First-principles data

Compound; Space group; Case; Theory; Remark; Calculated smallest valence-to-conduction band gap at the same k-point [eV]; measured
Li₂NbBiO₆; R-3, rhombohedral; -; r²SCAN; -; 2.189; -
Hf₂N₂O; C2/m, monoclinic; -; GGA-PBEsol; -; 2.188; -
GaAlSb₂; Pmc2₁, orthorhombic; -; HSE06@PBE; -; 1.044; -
MgZnSe₂; P3m1, trigonal; (11-20) slab, 8.2 Å thick film; r2SCAN+rVV10; -; 2.964; -
monoclinic InGaO₃; C2/m, monoclinic; (100) slab, 19.1 Å thick film; HSE06@PBE; doubtful: differences from other cells or methods may come from unequal k-meshes, smearings or other settings; 3.340; bulk InGaO3 (β-Ga2O3 type, C2/m): band gap = 3.3 eV (approximate)
alpha-cristobalite SiO₂; -; (001) slab, 8.8 Å thick film; HSE06@PBE; -; 5.508; bulk SiO2 (P42/mnm): optical gap = 8.75 eV (single crystal, 290 K, optical absorption threshold)
InGaSe₂; R3m, rhombohedral; two-dimensional (2D) nanosheet, 3 monolayers; r2SCAN+D4; -; 1.167; -
WSSe; Cm, monoclinic; -; optB88-vdW; -; 1.410; WSSe (alloy, P63/mmc): optical gap = 1.77 eV (1 layer, micro-photoluminescence peak)
KInS₂; R-3m, rhombohedral; (11-20) slab, 7.8 Å thick film; HSE06@PBE; -; 3.458; -
cinnabar-type HgTe; -; (10-10) slab, 10.4 Å thick film; HSE06@PBE; -; 0.930; bulk HgTe (zincblende, F-43m): band gap = 0.0 eV (298 K, zero-gap, direct)
NbVO₅; Cm, monoclinic; (010) slab, 5.5 Å thick film; HSE06; -; 3.463; -
LN-type ZnSnO₃; -; (11-20) slab, 8.0 Å thick film; LDA; -; 0.823; bulk ZnSnO3 (R3c): band gap = 3.4 eV
NaNO₂; Imm2, orthorhombic; (010) slab, 10.8 Å thick film; BLYP; -; 2.027; bulk NaNO2 (Imm2): optical gap = 3.14 eV (single crystal, 298 K, approximate, optical absorption edge)
PbSnS₂; Amm2, orthorhombic; (010) slab, 4.1 Å thick film; GGA-PBEsol; doubtful; 1.299; -
GeSi₂; C2/m, monoclinic; (001) slab, 13.5 Å slab, dangling bonds saturated with H; GGA-PBE; -; 0.728; -
SnBiSbTe₄; R3m, rhombohedral; two-dimensional (2D) nanosheet, layer count 1; r2SCAN+rVV10; -; 0.944; -